Computed values

crystal  space group  case  theory  remark  result  measured
Mg2PN3  Cmc21  +1% uniaxial strain along [001]  DFT (r2SCAN)  -  cell parameter a 9.703 angstrom; cell parameter along the b axis 5.635 angstrom; c 4.755 angstrom; ρ_calc 3.107 g/cc; average distance from each atom to its closest neighbor 1.779 angstrom; shortest P nearest-neighbour distance 1.617 angstrom  Mg2PN3 (Cmc21): a = 9.759, b = 5.635, c = 4.743 Å (diffraction, on the paper's own axes)
tetragonal NaIn₃P₂Te₂  P-4m2  under biaxial strain of -3% in the (001) plane, other dimensions fixed  DFT (r2SCAN)  without LO-TO splitting  maximum zone-center phonon frequency (no LO-TO splitting) 332 cm-1  -
tetragonal OsCuAl  P4/nmm  -  hybrid DFT (HSE06)  -  D(E) averaged from about 0.2 eV below to about 0.2 eV above EF 0.418 states/eV per atom; Hill shear modulus 106.4 GPa; Hill-averaged Young's modulus 269.4 GPa; elastic constant C11 367.1 GPa; elastic constant C12 130.1 GPa; elastic constant C13 144.1 GPa  -
Ba3CoO6  C2/m  -  PBEsol+SOC  -  D(E) averaged from about 0.2 eV below to about 0.2 eV above EF 0.676 states/eV per atom; largest on-site spin moment 1.508 Bohr magnetons; magnitude of the largest atomic orbital magnetic moment 0.033 Bohr magnetons  -
rutile SnO2  P42/mnm  +0.8% uniaxial strain along [110]  hybrid DFT (HSE06)  -  calculated electronic band gap 2.88 eV  unstrained SnO2 (P42/mnm): band gap = 3.5 eV (approximate)
orthorhombic MgZn₃S₂Se₂  Amm2  -  GW (G0W0@r²SCAN)  -  calculated smallest valence-to-conduction band gap at the same k-point 3.188 eV  -
Ta2NbRu  P4/mmm  -0.75% biaxial strain in the (100) plane  hybrid DFT (HSE06)  without LO-TO splitting  maximum zone-center phonon frequency (no LO-TO splitting) 263 cm-1  -
tetragonal ScTaO₄  I-4m2  under uniaxial strain of -2.25% in the [001] direction, other dimensions fixed  DFT (r2SCAN)  -  average distance from each atom to its closest neighbor 1.985 angstrom; shortest Sc nearest-neighbour distance 2.042 angstrom; maximum distance from Sc to its first-shell neighbors 2.211 angstrom  -
Y2AlSi2  Immm  +0.5% biaxial strain in the (001) plane  DFT (r2SCAN)  -  cell parameter a 4.097 angstrom; cell parameter along the b axis 5.739 angstrom; c 8.725 angstrom; ρ_calc 4.224 g/cc; average distance from each atom to its closest neighbor 2.694 angstrom; shortest Si nearest-neighbour distance 2.411 angstrom  Y2AlSi2 (Immm): a = 4.05, b = 5.748, c = 8.663 Å (single crystal, single-crystal X-ray diffraction, on the paper's own axes)
orthorhombic Y₂MnV₃Al₄C₂  Fmmm  -  vdW-DF-cx  not the ground state  D(E) averaged from about 0.4 eV below to about 0.4 eV above EF 0.649 states/eV per atom; spin polarization near EF -1.22 %; largest on-site spin moment 1.802 Bohr magnetons  -
hexagonal TiPdGe  P-62m  under biaxial strain of +3.6% in the (0001) plane, other dimensions fixed  DFT (PBEsol)  -  D(E) averaged from about 0.2 eV below to about 0.2 eV above EF 0.512 states/eV per atom; E_strain 41.11 meV per atom; ⟨σ∥⟩ (tension positive) 11.05 GPa  -
Li3WO3F3  R3  -  DFT (PBEsol)  -  elastic constant C13 32.21 GPa; elastic constant C33 125.7 GPa; elastic constant C44 27.60 GPa; Poisson's ratio νH in the Hill approximation 0.270; longitudinal acoustic velocity (polycrystalline average) 4.693 km/s; S-wave velocity of the polycrystalline material 2.635 km/s  -